Computed values

Within DFT (r2SCAN), marcasite FeS2 (Pnnm) is found to have a bulk elastic modulus of 155 GPa. In experiments on it, the bulk modulus is 146.5 GPa (powder, high-pressure X-ray diffraction). zinc telluride was studied in PW91, where its bulk elastic modulus equals 44 GPa. In experiments on it, the bulk modulus is 50.9 GPa. Within DFT (r2SCAN), TiGe (Fm-3m) is found to have a bulk elastic modulus of 118 GPa. Within PET-OMAD-S (machine-learned potential), Mg4SSe2Te (P3m1) is found to have a bulk elastic modulus of 45 GPa. indium monotelluride (No. 194) was studied in rev-vdW-DF2, where its bulk elastic modulus equals 21 GPa. In experiments on InTe (I4/mcm), the bulk modulus is 28.7 GPa (high-pressure diffraction). Within PET-OMAD-S (machine-learned potential), ordered RuGe0.25Si0.75 (No. 146) is found to have a bulk elastic modulus of 189 GPa. SnAl2 (No. 164) was studied in DFT-PBE, where its bulk elastic modulus equals 56 GPa. Within DFT-PBE, Zn6SSe4Te (No. 156) is found to have a bulk elastic modulus of 55 GPa. MgTiS3 (No. 1) was studied in MACE-MPA-0 (machine-learned potential), where its bulk elastic modulus equals 37 GPa. Within DFT-PBEsol, ordered Sn0.25Ge0.25Si0.5O2 (No. 6) is found to have a bulk elastic modulus of 246 GPa. Ba3Ti2SnO9 (Cmmm) was studied in rigid-ion Morse (force field), where its bulk elastic modulus equals 160 GPa. Within MACE-MPA-0 (machine-learned potential), InSc3O6 (No. 148) is found to have a bulk elastic modulus of 164 GPa. Within PET-OMat-S (machine-learned potential), Nb3CN2 (No. 38) is found to have a bulk elastic modulus of 272 GPa. rock-salt tin arsenide (No. 225) was studied in DFT (LDA), where its bulk elastic modulus equals 76 GPa. Within revPBE, AuPd3 (No. 221) (keeping the AuAg3 lattice) is found to have a bulk elastic modulus of 73 GPa. Within MACE-MPA-0 (machine-learned potential), Ta2HfN3 (P-6) is found to have a bulk elastic modulus of 260 GPa. TaP (P-6m2) was studied in DFT-PBEsol, where its bulk elastic modulus equals 216 GPa. In the lab, TaP (I41md) shows a bulk modulus of 225 GPa (synchrotron XRD in a diamond anvil cell). Within PET-MAD-S 1.6+D3(BJ) (machine-learned potential), NbMo2ReS8 (No. 44) is found to have a bulk elastic modulus of 58 GPa. NbZrTi2O8 (No. 44) was studied in SevenNet-0 (machine-learned potential), where its bulk elastic modulus equals 189 GPa. TaSbO5 (Cmmm) was studied in SevenNet-l3i5 (machine-learned potential), where its bulk elastic modulus equals 185 GPa. Within DFT-PBE, TaCu2Al (No. 99) is found to have a bulk elastic modulus of 150 GPa. ordered W0.5Mo0.5SSe (No. 187) was studied in r²SCAN+D3(BJ), where its bulk elastic modulus equals 57 GPa. rock-salt cadmium oxide was studied in AM05, where its bulk elastic modulus equals 139 GPa. In the lab, it shows a bulk modulus of 150 GPa (powder, high-pressure X-ray diffraction). ordered Cd0.5Hg0.5Se (No. 156) was studied in Stillinger-Weber (force field), where its bulk elastic modulus equals 53 GPa.